Within HSE12s+SOC, AlIrLu (No. 189) is found to have an atomic volume of 18.3 Å³/atom.

Within rigid-ion Morse (force field), post-perovskite alumina (at 4.5 GPa) is found to have an atomic volume of 8.0 Å³/atom. As measured, Al2O3 (R-3c) at ambient pressure has a volume of 8.53 Å³/atom (diffraction).

Within GGA-PBEsol, CaCu4In2Sn (No. 166) is found to have an atomic volume of 18.9 Å³/atom.

Within PET-OMat-S (machine-learned potential), S4SeTeZn6 (No. 156) is found to have an atomic volume of 22.2 Å³/atom.

Fe2GaTi (No. 225) ((001) in-plane biaxial strain of +1.5%) was studied in MACE-MPA-0 (machine-learned potential), where its atomic volume equals 12.7 Å³/atom. When unstrained Fe2GaTi (Fm-3m) is measured, the volume is 12.54 Å³/atom (diffraction).

C2Pd5Pt (No. 5) was studied in r²SCAN, where its atomic volume equals 13.2 Å³/atom.

N4Ta2Ti3 (No. 12) (at 4 GPa) was studied in PET-OMAD-S (machine-learned potential), where its atomic volume equals 10.4 Å³/atom.

Co3Ti2Zn (No. 166) was studied in GGA-PBEsol, where its atomic volume equals 12.3 Å³/atom.

Within GGA-PBEsol, Ni4CuAl3 (Pmmm) (remark: doubtful: it relaxed to a cell whose proportions differ from the given one's by over 8%) is found to have an atomic volume of 11.5 Å³/atom.

InNiZn2 (No. 194) was studied in GGA-PBEsol, where its atomic volume equals 15.3 Å³/atom.

Hf4Mo (No. 166) was studied in GGA-PBEsol, where its atomic volume equals 20.0 Å³/atom.

Within GGA-PBEsol, BaCu2Ga5 (No. 71) is found to have an atomic volume of 18.3 Å³/atom.